DFT results

Calculations on HfMgO3 (space group No. 148) (same cell size and shape as CdHfO3) with HSE06+BSE yield an index of refraction n at a wavelength of 589 nm accounting for electron-hole attraction of 2.044.
Calculations on GaInSe4Sr (space group No. 23) with HSE06+BSE yield an index of refraction n at a wavelength of 589 nm accounting for electron-hole attraction of 2.809.
With HSE06+BSE, we obtain for Br6Ca2Sr (space group No. 189) an index of refraction n at a wavelength of 589 nm accounting for electron-hole attraction of 2.157.
Calculations on rock-salt MgS with HSE06+BSE yield an index of refraction n at a wavelength of 589 nm accounting for electron-hole attraction of 2.568. When MgS (Fm-3m) is measured, the refractive index is 2.268 (at 589 nm, 298 K).
With HSE06+BSE, we obtain for Al2InN3 (space group No. 44) (+1% (010) biaxial strain, out-of-plane dimension fixed) an index of refraction n at a wavelength of 589 nm accounting for electron-hole attraction of 2.435.
With G0W0+BSE, we obtain for KLiO (space group No. 64) (sheared by +0.75% between the [100] and [010] axes) an index of refraction n at a wavelength of 589 nm accounting for electron-hole attraction of 1.833.
With HSE06+BSE, we obtain for BaO8Si2Sr2Zn (space group No. 164) ((11-20) in-plane biaxial strain of -0.75%) an index of refraction n at a wavelength of 589 nm accounting for electron-hole attraction of 1.907.
With HSE06+BSE, we obtain for YCd2SbO6 (space group R3) (+2.25% shear strain between [0001] and [11-20]) an index of refraction n at a wavelength of 589 nm accounting for electron-hole attraction of 2.083.
Calculations on SrCaI4 (space group Cmmm) with HSE06+BSE yield an index of refraction n at a wavelength of 589 nm accounting for electron-hole attraction of 2.101.
Calculations on CN (space group No. 58) (-4.5% (010) biaxial strain, out-of-plane dimension fixed) with HSE06+BSE yield an index of refraction n at a wavelength of 589 nm accounting for electron-hole attraction of 2.271. In experiments on CN (Pbca), the refractive index is 1.462 (film, at 670 nm, 100 K, two-laser interferometry).
Calculations on BaBr6Ca2 (space group No. 162) with HSE06+BSE yield an index of refraction n at a wavelength of 589 nm accounting for electron-hole attraction of 1.913.
Calculations on AlBN2 (space group Pmc21) (-1.2% biaxial strain in the (100) plane) with HSE06+BSE yield an index of refraction n at a wavelength of 589 nm accounting for electron-hole attraction of 2.264.
Calculations on MgS4Zn3 (space group No. 38) with HSE06+BSE yield an index of refraction n at a wavelength of 589 nm accounting for electron-hole attraction of 2.523.
Calculations on MgO3Zn2 (space group No. 119) ((001) in-plane biaxial strain of +1%) with HSE06+BSE yield an index of refraction n at a wavelength of 589 nm accounting for electron-hole attraction of 2.076.
With HSE06+BSE, we obtain for Al2BInN4 (space group No. 111) (pressurized to 7.5 GPa) an index of refraction n at a wavelength of 589 nm accounting for electron-hole attraction of 2.405.
Calculations on CSi (space group No. 156) (+3% (11-20) biaxial strain, out-of-plane dimension fixed) with G0W0+BSE yield an index of refraction n at a wavelength of 589 nm accounting for electron-hole attraction of 2.699. Experiment gives unstrained CSi (phase not stated) a refractive index of 2.68 (average).